First-principles data

## Y$_2$LiSn [#123]
PET-OMAD-S (machine-learned potential) results
V/N: 24.4 A^3/atom

## Pb₂Sn₂SeSTe₂ [P2/m, monoclinic]
DFT (LDA) results
V/N: 28.1 A^3/atom

## rock-salt scandium nitride
DFT-r2SCAN results
V/N: 11.4 A^3/atom
experimental value: volume = 10.94 Å³/atom (diffraction)

## Rb2ZrCl4Br2 [I4/m]
DFT (LDA) results
V/N: 27.7 A^3/atom

## TiNbVW [#216], pressure: 6 GPa
AM05 results
V/N: 15.1 A^3/atom

## Fe$_2$Pd [#227]
optB86b-vdW results
V/N: 12.5 A^3/atom

## boron sulfide (B$_2$S$_3$) [#36], uniaxially strained by +0.5% along [100]
DFT (LDA) results
V/N: 13.6 A^3/atom
experimental value: unstrained B2S3 (P21/c): volume = 20.04 Å³/atom (diffraction)

## AgAl$_2$AsSe$_2$ [#119]
DFT-PBEsol results
V/N: 23.7 A^3/atom

## Si$_4$C$_3$Ge [#25], under biaxial strain of -1% in the (001) plane
MS-B86bl results
V/N: 12.2 A^3/atom

## NaIrSe$_2$ [#166]
PET-OMat-S+D3(BJ) (machine-learned potential) results
V/N: 19.9 A^3/atom

## V$_2$WRu [#225], pressure: 3 GPa
DFT-r2SCAN results
V/N: 13.7 A^3/atom

## Hf$_2$GeN [#194], under biaxial strain of +1.2% in the (0001) plane
DFT-HSE06 results
V/N: 15.4 A^3/atom

## Sr$_3$OS$_2$ [#164]
DFT-HSE06 results
V/N: 23.8 A^3/atom

## SrIn3 [R-3m]
DFT-r2SCAN results
V/N: 30.7 A^3/atom

## KInF$_2$Cl$_2$ [#123]
DFT-HSE06 results
V/N: 24.0 A^3/atom

## BaTlO$_6$I [#149]
HISS+SOC results
V/N: 16.4 A^3/atom